DFT results

According to HSE06 hybrid DFT, the point defect In_B (3-fold site) in α-lanthanum metaborate (1 in 12) has a lattice constant a of 10.01 Å, a lattice constant b of 8.362 Å, a lattice constant c of 6.650 Å, a mean distance from the doped site to its 3 nearest neighbours of 1.992 Å and a change in volume per atom of 4.766 %. According to rVV10, the neutral point defect Vac_Se in Mo3WS6Se2 (space group No. 44) (24-atom cell, from the pure elements) has a defect formation energy of 2.7 eV. At the BEEF-vdW level, Ge substituting for Al in V6MoAl (space group Pm-3) (1 in 4) shows a density of states within about 0.4 eV of the Fermi level of 1.100 states/eV per atom. According to r2SCAN+rVV10, the neutral point defect Si_Ni in NiRuScSi2 (space group No. 119) (25-atom cell) has a density of states within about 0.4 eV of the Fermi level of 0.464 states/eV per atom. According to r2SCAN meta-GGA, the Zn2HgSSe2(010) surface (space group No. 44) (4.0 Å film) has an electron affinity of 3.7 eV. At the AK13 level, P substituting for Se (next to 3 Ge) in SnGeS2Se2 (space group P3m1) (1 in 8) shows a net spin moment of the cell of 1 μB and a largest spin moment on one atom of 0.364 μB. According to DFT (PBEsol), a neutral H interstitial in Pb5SSe3Te (space group I4mm) (30-atom cell, from the pure elements) has a defect formation energy of 1.5 eV. According to WC, Pt3Ni2Sc (space group No. 65) has a density of states within about 0.4 eV of the Fermi level of 0.964 states/eV per atom. According to SCAN+rVV10, PtSn2NbTe8 (space group No. 10) has an energy of formation of -0.2 eV/atom. According to PBEsol+D3(BJ), UIrSi3 (space group I4mm) has a net moment of 0.4 μB/atom. As measured, it has a saturation moment per atom of 0.132 μB (single crystal, in a saturating field, along c, 2 K, magnetisation). According to r2SCAN meta-GGA, a neutral Y vacancy in La3Y3ScSe8 (space group R-3m) (30-atom cell) has a mean outward shift of the defect site's first shell of neighbours of 0.017 Å and a largest shift of a host atom of 0.061 Å. At the BEEF-vdW level, InNi3 (space group No. 194) shows a density of states within about 0.4 eV of the Fermi level of 1.129 states/eV per atom, a spin polarisation near the Fermi level of -19.68 % and a largest spin moment on one atom of 0.166 μB.